Computed values

At the PBE+U level, tetragonal K2CuNiF6 [P4mm] shows a largest spin moment on one atom of 1.850 μB.
At the PBE level, hexagonal LuV6Si6 [P6/mmm] shows a largest spin moment on one atom of 0.000 μB.
According to PBE, PdNiBi2 [Amm2] has a largest spin moment on one atom of 0.000 μB.
At the PBE+U level, ScInV2O8 [P-3m1] shows a largest spin moment on one atom of 0.000 μB.
According to PBE, rhombohedral Bi2RuFeO6 [R3] has a largest spin moment on one atom of 3.526 μB.
According to PBEsol, orthorhombic CoNiF4 [Cmmm] (+1.2% isotropic strain within the (001) plane) has a largest spin moment on one atom of 2.607 μB.
At the PBEsol level, orthorhombic Eu2CrMnSb4 [Imm2] shows a largest spin moment on one atom of 6.686 μB.
According to r2SCAN, NaCdNi2F7 [Imma] has a largest spin moment on one atom of 1.760 μB.
According to PBEsol, CoAl2O4 [Fd-3m] has a largest spin moment on one atom of 2.305 μB. When it is measured, the ordered moment is 1.9 μB (spinel, for Co, 3 K, neutron powder diffraction).
According to PBE, rhombohedral Fe2Co4InSb [R-3m] (applied [11-20]–[1-100] shear of +6.75%) has a largest spin moment on one atom of 2.911 μB, an energy relative to the unstrained cell of 12.57 meV/atom and a shear stress of 4.409 GPa.
At the LDA+U level, trigonal KMgNiO6I [P312] (+3.6% isotropic strain within the (0001) plane) shows a largest spin moment on one atom of 1.765 μB.
According to PBE, hexagonal Nb4Ni3Zn5 [P6_3/mmc] has a largest spin moment on one atom of 0.010 μB.